crystal & space group & case & measured & theory & remark & result \\
\hline
tetragonal InBaRbP$_2$ & P-4m2, #115 & - & - & PET-MAD-S 1.6 (machine-learned potential) & without LO-TO splitting & maximum zone-center phonon frequency (no LO-TO splitting) 262 cm-1 \\
monoclinic In$_2$Sb$_2$SeTe$_5$ & Cm, #8 & - & - & PBE+D3(BJ) & - & ΔH$_f$ -0.17 eV atom⁻¹ \\
orthorhombic Sn$_2$ZrBa$_3$O$_9$ & Cmmm, #65 & on the lattice of Ba3ZrTi2O9 & - & DFT-PBEsol & - & m$_e$* 0.34 m_e \\
GeSi7 & Pm & +2.4% uniaxial strain along [001] & - & GFN1-xTB (tight binding) & - & volume per atom 22.6 Å^3/atom \\
SiSn & P63mc & - & - & DFT-PBE & - & volume per atom 28.2 Å^3/atom \\
tetragonal lead(II) titanate & I4/mcm, #140 & - & - & DFT-PBEsol & - & computed band gap 1.58 eV \\
trigonal Cd$_5$MgSe$_3$Te$_3$ & P3m1, #156 & -0.5% uniaxial strain along [0001] & - & DFT-PBEsol & - & m$_e$* 0.06 m_e \\
zincblende aluminum monophosphide & - & +3% uniaxial strain along [001] & - & LAK & - & strain energy E$_s$ 6.124 meV atom⁻¹; uniaxial tensile stress (negative in compression) 3.248 GPa \\
tetragonal CoPtSmGe$_2$ & P4/nmm, #129 & - & - & DFT-PBE & - & volume per atom 17.9 Å^3/atom \\
orthorhombic SnGe$_2$O$_6$ & C222, #21 & - & - & SevenNet-0 (machine-learned potential) & - & volume per atom 18.7 Å^3/atom \\
rhombohedral LuCs$_3$Cl$_3$Br$_3$ & R3m, #160 & at 1 GPa & - & DFT-PBEsol & - & computed band gap 4.44 eV \\
tetragonal CdTlAg$_4$La$_2$ & P4/mmm, #123 & - & - & DFT-PBEsol & - & mean density of states in a window of roughly ±0.2 eV centred on E$_F$ 0.679 states/eV per atom \\
orthorhombic ZrHf$_2$O$_6$ & Immm, #71 & - & - & DFT-r2SCAN & - & computed band gap 4.09 eV \\
trigonal WZrN$_2$ & P-3m1, #164 & - & - & DFT-PBE & - & mean density of states in a window of roughly ±0.2 eV centred on E$_F$ 0.298 states/eV per atom; avg. Fermi velocity v$_F$ 3.560 10⁵ m/s \\
Hf3Nb3Al2C4 & P3m1 & at 2 GPa & - & DFT-PBEsol & - & volume per atom 13.9 Å^3/atom \\
tetragonal CuSnO$_2$ & P4mm, #99 & - & - & DFT-PBEsol & - & mean density of states in a window of roughly ±0.2 eV centred on E$_F$ 0.486 states/eV per atom; avg. Fermi velocity v$_F$ 3.038 10⁵ m/s \\
monoclinic zinc tin trioxide & C2/m, #12 & +1.6% biaxial strain in the (100) plane, other dimensions held & unstrained ZnSnO3 (R-3): band gap = 3.7 eV (powder, optical absorption) & PBE0@PBE & - & computed minimum direct energy gap 2.935 eV \\
rhombohedral GeSc$_2$Se$_2$Te$_2$ & R3m, #160 & - & - & DFT-PBEsol & - & volume per atom 27.0 Å^3/atom \\
monoclinic Ti$_2$Zr$_3$Hf$_3$O$_{16}$ & C2, #5 & - & - & PBE0 & - & computed minimum direct energy gap 5.869 eV \\
GeBi$_2$SeTe$_3$ & - & 2D form & - & DFT-PBEsol & - & ΔH$_f$ -0.19 eV atom⁻¹ \\
orthorhombic SnGe$_2$SiO$_8$ & Pmmn, #59 & - & - & MACE-MPA-0 (machine-learned potential) & - & v$_t$ (polycrystal) 4.616 km/s; θ$_D$ from the mean sound velocity 709.0 K \\
NbMo & Pm-3m & - & - & PET-OMat-S (machine-learned potential) & - & volume per atom 16.9 Å^3/atom \\
RuNbN2 & P4/mmm & at 3 GPa & - & DFT-PBE & - & volume per atom 10.3 Å^3/atom \\
orthorhombic Ti$_2$BiKO$_6$ & Amm2, #38 & on the lattice of KBiHf2O6 & - & DFT-PBEsol & - & reciprocal of the direction-averaged inverse hole effective mass 1.670 m_e \\